In the lab, unstrained GeO2 (rutile, P42/mnm) shows a band gap of 4.68 eV (10 K, optical absorption). With PBEsol+SOC, we obtain for tetragonal GeO2 (+1% biaxial strain parallel to (110)) a computed smallest direct gap of 1.389 eV.
Calculations on BaIn2SeTe3 (No. 5) with MACE-MPA-0 (machine-learned potential) yield a formation energy of -0.85 eV per atom.
Calculations on As2Cd2O7 (No. 15) with MACE-MPA-0 (machine-learned potential) yield a highest zone-centre vibration of the computed cell of 877.5 cm⁻¹.
Calculations on Be2Zn3CdSe2Te4 (C2) (-2% uniaxial strain along [100]) with r2SCAN yield a lowest optical phonon at the zone centre (negative if imaginary) of 45.77 cm⁻¹.
With rev-vdW-DF2, we obtain for CMg2Rh6 (No. 225) a computed band gap of 0.00 eV.
When AgTi2 (I4/mmm) is measured, a = 2.95 Å (MoSi2 type (C11b)). With r2SCAN, we obtain for AgTi2 (No. 139) a lattice constant a of 2.930 Å, a lattice constant c of 11.94 Å, a density of 6.600 g/cm³ and a mean distance to the nearest neighbour of 2.830 Å.
When Cu2HgSiTe4 (I-42m) is measured, a = 6.092, c = 11.831 Å (stannite, 300 K) and the density is 6.551 g/cm³ (stannite, 300 K, X-ray). With r2SCAN, we obtain for stannite Cu2HgSiTe4 (I-42m) a lattice constant a of 6.152 Å, a lattice constant c of 11.84 Å, a density of 6.419 g/cm³ and a mean distance to the nearest neighbour of 2.596 Å.
With LMBJ, we obtain for N2SiZn (No. 160) a computed smallest direct gap of 1.356 eV.
Calculations on TaMo2N3 (R32) with PBEsol yield a density of states within about 0.4 eV of the Fermi level of 0.492 states/eV per atom, a shear modulus (Hill average) of 201.2 GPa, a Young's modulus (Hill average) of 511.1 GPa, a highest zone-centre vibration of the computed cell of 560.7 cm⁻¹, an energy of mixing from MoN and TaN in the P-6m2 structure of -1.540 meV/atom and a Poisson's ratio (Hill average) of 0.270.
With PBEsol, we obtain for AsGa3S2 (No. 71) (remark: without LO-TO splitting) a highest zone-center phonon frequency of 237 cm⁻¹.
With PBEsol+SOC, we obtain for SbRuO3 (R3c) (on the lattice of SbCrO3) a computed band gap of 0.00 eV.
With PET-MAD-S 1.6 (machine-learned potential), we obtain for Cu3Au-type Ni3Sn (-1.5% biaxial strain parallel to (001)) (remark: without LO-TO splitting) a highest zone-center phonon frequency of 265 cm⁻¹.
With PET-OMat-S (machine-learned potential), we obtain for L12 GeMn3 (No. 221) (-2% biaxial strain parallel to (001)) a volume of 12.0 Å³ per atom.
With PBEsol, we obtain for Al2LaSc (No. 225) (using the LaScZn2 cell parameters) a resistivity at 300 K of 27.5 μΩ cm.
With PBEsol, we obtain for Ba2NbO6Sb (No. 12) a shear modulus (Hill average) of 37.82 GPa, a Young's modulus (Hill average) of 103.8 GPa, a Poisson's ratio (Hill average) of 0.372, a longitudinal speed of sound in a polycrystal of 5.357 km/s and a transverse speed of sound in a polycrystal of 2.421 km/s.
With r²SCAN+SOC, we obtain for CuLiPd6Pt4 (No. 139) a volume of 14.4 Å³ per atom.
With LDA, we obtain for Al2Cu4TiZn (No. 123) a density of states within about 0.2 eV of the Fermi level of 0.386 states/eV per atom.
Experiment gives unstrained ZnTiO3 (ilmenite, R-3) a static permittivity of 21 (ceramic, microwave, about 10 GHz). With r²SCAN+D3(BJ)-ATM, we obtain for ilmenite-type ZnTiO3 (R-3) (+2.4% biaxial strain in the (0001) plane, other dimensions held) a static dielectric constant of 30.3.
Calculations on AlIr2VY (No. 119) with r2SCAN yield a volume of 17.8 Å³ per atom.
With PET-MAD-S 1.6 (machine-learned potential), we obtain for Si3C2Ge (I-4m2) (+3% biaxial strain in the (100) plane, other dimensions held) an energy relative to the unstrained cell of 27.20 meV/atom and a mean in-plane stress, positive in tension of 10.29 GPa.
Calculations on Sc4InAlN6 (Amm2) with r2SCAN yield a formation energy of -1.59 eV per atom.
With HSE06, we obtain for C3Ti4V2 (No. 157) a computed band gap of 0.00 eV.
With PBEsol, we obtain for O4RuTa (No. 65) (remark: doubtful) a formation energy of -1.95 eV per atom.
With PET-OMAD-S+D3(BJ) (machine-learned potential), we obtain for Hf2SnS2Se4 (P3m1) (+1.5% biaxial strain in the (0001) plane) (remark: without LO-TO splitting) a highest zone-center phonon frequency of 322 cm⁻¹.